Calculated properties

[r2SCAN] 1T-lithium titanium disulfide: magnetization M = 0.22 μB/atom
[r2SCAN+U] AsFe2LiO6 (Pmn21, no. 31), element: Li: calculated bandgap after full lithium extraction = 0.00 eV
[PBE] potassium sodium hexafluorosilicate (F-43m, no. 216): calculated density = 2.55 g/cm³, energy relative to the most stable decomposition products = 18 meV per atom, atomization energy per atom = 4.59 eV per atom
[r2SCAN] LiLaSnP2 (lithium lanthanum tin phosphide) (P21/m, no. 11): cell volume per atom = 22.9 Å³/atom
[PBE] Ta4ReRu3 intermetallic (Im-3m, no. 229): magnetization M = 0.00 μB/atom
[r2SCAN] RbAg2F7 (C2/c): formation energy from the elements = -1.62 eV per atom
[r2SCAN] MgZn2P2 (magnesium zinc phosphide) (P42/nmc, no. 137): magnetization M = 0.00 μB/atom
[HSE06] Li2ZnO2 (Cm): calculated smallest valence-to-conduction band separation at the same k-point = 3.81 eV, calculated density = 3.73 g/cm³
[r2SCAN] SrBeNCl (Cmce): G = 40 GPa, Young's modulus = 99 GPa
[r2SCAN+D4] BrCl2HO2 (P21, no. 4): formation energy from the elements = -0.10 eV per atom
[r2SCAN] YCoB4 (yttrium cobalt boride) (Cmmm, no. 65): bulk modulus B0 = 193 GPa
[HSEsol] AgGaP4Si2 (I-42m, no. 121): calculated smallest valence-to-conduction band separation at the same k-point = 1.31 eV, calculated density = 3.88 g/cm³, energy relative to the most stable decomposition products = 49 meV per atom
[PBEsol] KTlAg2Se2 (potassium thallium silver selenide) (P21/m, no. 11): cell volume per atom = 23.8 Å³/atom
[r2SCAN+U+rVV10] MnSnF4 (manganese tin fluoride) (I41md, no. 109): magnetization M = 0.00 μB/atom
[r2SCAN] CsTi2Cl7 (P2/c): cell volume per atom = 26.8 Å³/atom; vs measured: volume 26.16 Å³/atom (diffraction)
[r2SCAN] Li2CuAuO4 (lithium copper gold oxide) (P-1, no. 2): calculated density = 6.59 g/cm³, energy relative to the most stable decomposition products = 53 meV per atom, atomization energy per atom = 3.83 eV per atom
[r2SCAN+rVV10] silver bismuth tetraiodide (Imma, no. 74): calculated density = 6.00 g/cm³, energy relative to the most stable decomposition products = 18 meV per atom, atomization energy per atom = 2.34 eV per atom
[HSEsol] LaCuSe2 (lanthanum copper selenide) (P21/c, no. 14): calculated smallest valence-to-conduction band separation at the same k-point = 1.71 eV, calculated density = 6.62 g/cm³, energy relative to the most stable decomposition products = -33 meV per atom; vs measured: density 6.65 g/cm³ (monoclinic, X-ray)
[r2SCAN+rVV10] Sn2P2S6 (P21/c): cell volume per atom = 25.0 Å³/atom; vs measured: volume 22.66 Å³/atom (diffraction)
[r2SCAN] LuOs2 (Fd-3m): magnetization M = 0.00 μB/atom
[r2SCAN] La3Pd5Si (Imma): formation energy from the elements = -0.92 eV per atom
[PBE] chalcopyrite magnesium silicon nitride: formation energy from the elements = -1.12 eV per atom
[r2SCAN] CaY2SnTe2 (calcium yttrium tin telluride) (P-3m1, no. 164): calculated density = 5.28 g/cm³, electronic density of states at the Fermi level N(EF) = 0.10 per eV per atom
[HSEsol] CsTlTiO3 (cesium thallium titanium oxide) (P21, no. 4): calculated energy band gap = 4.08 eV
[r2SCAN+U] LaCeFe2O6 (lanthanum cerium iron oxide) (Pmc21, no. 26): cell volume per atom = 12.1 Å³/atom
[r2SCAN+rVV10] K2LaBiSe4 (potassium lanthanum bismuth selenide) (C2, no. 5): magnetization M = 0.00 μB/atom
[PBE] LuAsO4 (I41/amd): formation energy from the elements = -2.32 eV per atom
[r2SCAN] Li2MnCl4 (lithium manganese chloride) (C2/m, no. 12): calculated density = 2.46 g/cm³, energy relative to the most stable decomposition products = 27 meV per atom, atomization energy per atom = 3.51 eV per atom
[r2SCAN] NaBa2FeS4 (P-1): magnetization M = 0.00 μB/atom
[r2SCAN] ScRu2C2 (scandium ruthenium carbide) (Pbcm, no. 57): formation energy from the elements = 0.00 eV per atom
[r2SCAN linear response, Monte Carlo] CuFe2Ge2N5 (C2), transition: Néel: Néel temperature from linear-response theory = 708 K
[r2SCAN] Ti3Pt3Ge2Si (P3m1): calculated density = 9.63 g/cm³, energy relative to the most stable decomposition products = 4 meV per atom, atomization energy per atom = 5.84 eV per atom